At the DFT-r2SCAN level, NaCu4O5 in P-1 shows a compression modulus of 91 GPa.
According to DFT-r2SCAN, CsSbSe2 in No. 15 has a compression modulus of 10 GPa.
At the r2SCAN+U level, MgNi2O4 in P2/m shows a largest atomic magnetic moment of 1.70 μB, a μ_0M of 0.00 T and a min(E_non-FM) − E_FM of -5 meV per magnetic atom.
At the DFT-r2SCAN level, Zr4MoC5 in No. 166 shows an average volume per atom of 12 Å³/atom.
At the DFT-r2SCAN level, TcCoB in No. 62 (remark: the magnetic order is undecided) shows a largest atomic magnetic moment of 0.37 μB, a μ_0M of 0.29 T, a magnitude of the spin polarisation of the Fermi-level density of states of 5 % and a min(E_non-FM) − E_FM of 0.0 meV per magnetic atom.
According to r2SCAN+rVV10, Na2Sr3LaCuZn4Si5 in No. 160 has a compression modulus of 48 GPa.
According to DFT-r2SCAN, Zr2Zn3 in No. 139 has an average volume per atom of 17 Å³/atom.
At the r2SCAN+rVV10 level, Zn4In3Ga3As6Te4 in No. 1 shows a calculated E_g^dir of 0.85 eV.
At the HSEsol level, cadmium pyroniobate (Cd2Nb2O7) in No. 122 shows a calculated E_gap of 3.6 eV.
At the DFT-HSE06 level, NbXeF7 in No. 14 shows a calculated E_gap of 5.2 eV.
At the DFT-r2SCAN level, Er4Lu3Pd4 in No. 139 shows a formation energy from the elements of -0.7 eV per atom.
At the DFT-r2SCAN level, trivanadium silicide (V3Si) in No. 86 shows a largest atomic magnetic moment of 0.52 μB, a μ_0M of 0.00 T, a magnitude of the spin polarisation of the Fermi-level density of states of 0.00 % and a min(E_non-FM) − E_FM of -11 meV per magnetic atom.
According to DFT-HSE06, TlSr2TaO6 in P21/c has a calculated E_g^dir of 4.13 eV and a calculated band gap including spin-orbit coupling of 3.70 eV.
According to DFT-r2SCAN, the (10-1) surface of LiSc2(SH)S3 in No. 6 has a surface formation energy of 0.5 J/m².
Experimentally, HgS (P3121) has a formation enthalpy of -58.2 kJ/mol (298 K, red form). According to r2SCAN+rVV10, cinnabar (mercuric sulfide) has a formation energy from the elements of -0.2 eV per atom.
According to r2SCAN+rVV10, CsNb6P3S6 in No. 189 has a mass per unit volume of 4.61 g/cc, an energy relative to competing phases of 13 meV atom⁻¹, a cohesive energy per atom of 5.68 eV per atom and a density of states at the Fermi energy of 0.34 per eV per atom.
At the r2SCANh level, Zn16ReP7N24 in No. 1 shows an average volume per atom of 11 Å³/atom.
At the DFT-r2SCAN level, LuZrCo2Si2 in No. 11 shows a total magnetic moment per atom of 0.0 μB per atom.
At the optB86b-vdW level, Li6LaYAs4 in P-3m1 shows a total magnetic moment per atom of 0.0 μB per atom.
At the DFT-HSE06 level, Sr3Cu2Mo4O16 in P-1 shows a calculated E_g^dir of 2.64 eV, a mass per unit volume of 4.70 g/cc and an energy relative to competing phases of 34 meV atom⁻¹.
According to DFT-r2SCAN, the (111) surface of YHf2WRe5 in C2221 has a surface formation energy of 2.9 J/m².
At the r2SCAN+rVV10 level, BiRuO5 in No. 1 shows an energy per unit area required to peel a layer from the bulk of 16.5 meV/Å².
At the DFT-HSE06 level, KSr2Hf2TiON5 in No. 129 shows a calculated E_gap of 2.1 eV.
At the r2SCANh level, In3Ga27Sn2O48 in No. 1 shows a formation energy from the elements of -2.0 eV per atom.
According to band alignment in G0W0 (on r2SCAN's bands), the (0001) surface of As2Te2Se in No. 166 has a G₀W₀ ionisation potential (IP) of 5.24 eV, an electron affinity χ at the G_0W_0 level of 4.57 eV, a G0W0 valence band offset (hole barrier) from InP at the most stable surface of -0.74 eV, a G0W0 limiting barrier height from InP of -0.74 eV and a conduction-band discontinuity ΔE_C with respect to InP (one-shot GW, lowest-energy surface) of -0.04 eV.
According to r2SCAN+rVV10, InSiSe3 in No. 162 has a G-modulus of 19 GPa and a Young's modulus (Y) of 47 GPa.
According to DFT-r2SCAN, Sn5Ta4O15 in No. 164 has a mass per unit volume of 7.04 g/cc, an energy relative to competing phases of 128 meV atom⁻¹ and a cohesive energy per atom of 6.06 eV per atom.
According to DFT-r2SCAN, YZrN2 in No. 166 has an average volume per atom of 13 Å³/atom.
According to DFT-PBEsol, ErSnTe in No. 129 has a compression modulus of 65 GPa.
At the the study of adsorption in HSE06 (starting from r2SCAN's structures) level, the (0001) surface of V2Ga2C in No. 194 shows a ΔE_O* (HSE06) of -0.27 eV.
Experimentally, Sc2Te3 (Fddd) has a volume of 29.41 Å³/atom (298 K, diffraction). According to DFT-r2SCAN, Sc2Te3 in C2/c has an average volume per atom of 30 Å³/atom.
At the DFT-r2SCAN level, Sr2Ag2SeSF2 in P4mm shows an electronic dielectric permittivity ε_el (r2SCAN meta-GGA) of 4.92.